Calculated properties

V4Sr4O11 (Pm, monoclinic) was studied in hybrid DFT (HSE06), where its computed minimum direct band gap equals 1.28 eV.
Experiment gives SmBi2O4Br (P4/mmm) a volume of 17.56 Å³/atom (diffraction). Within DFT (r2SCAN), SmBi2O4Br (P4/mmm) is found to have a volume per atom of 17.9 Å3/atom.
Ni9Mn2Nb (P4/mmm, tetragonal) was studied in DFT (r2SCAN), where its weighted surface energy γ̄ (Wulff shape) equals 2.31 J/m², its Wulff shape flatness equals 1.07 and its formation energy of a 5-nanometer particle equals 0.019 eV/atom.
Within a hydrogen-like model (on r²SCAN+rVV10's band mass), interstitial Li in alpha-As2Te3 (C2/m) (remark: a hydrogen-like estimate) is found to have a donor ionization energy ΔED from the conduction band edge of 0.00 eV and a deepest defect transition level, from the nearer of the VBM and CBM of 0.00 eV.
Ag2Al2Te3Se (C2) was studied in HSE06+D3, where its volume per atom equals 27.7 Å3/atom.
Within the study of adsorption in HSE06 (starting from r²SCAN's structures), AlGaCu2O4(10-10) surface (P-3m1, trigonal) is found to have a ΔE_ads(CO) at the HSE06 level of -0.25 eV.
MoLuO4Cl (P-1, triclinic) was studied in hybrid DFT (HSE06), where its volume per atom equals 16.9 Å3/atom.
Within DFT (PBEsol), Ni2Zr4N (Fd-3m, cubic) is found to have a shear elastic modulus of 69 GPa and a Young's modulus of 182 GPa.
MnZrGe(101) surface (Pnma, orthorhombic) was studied in DFT (r2SCAN) (remark: on (101), next to Mn and Zr), where its energy of dissociatively adsorbed H2O with adjacent fragments, using the r²SCAN functional equals -3.44 eV.
Within r²SCAN+U, PdFeF6 (R-3, rhombohedral) (remark: the magnetic order is undecided) is found to have a magnetic moment of 0.50 Bohr magnetons per atom.
Within r²SCAN+U, RbCrF6 (R-3) is found to have an energy relative to competing phases of -54 meV atom⁻¹.
Within hybrid DFT (HSE06), SbB3O6 (C2, monoclinic) is found to have an E_f of -2.21 eV/atom.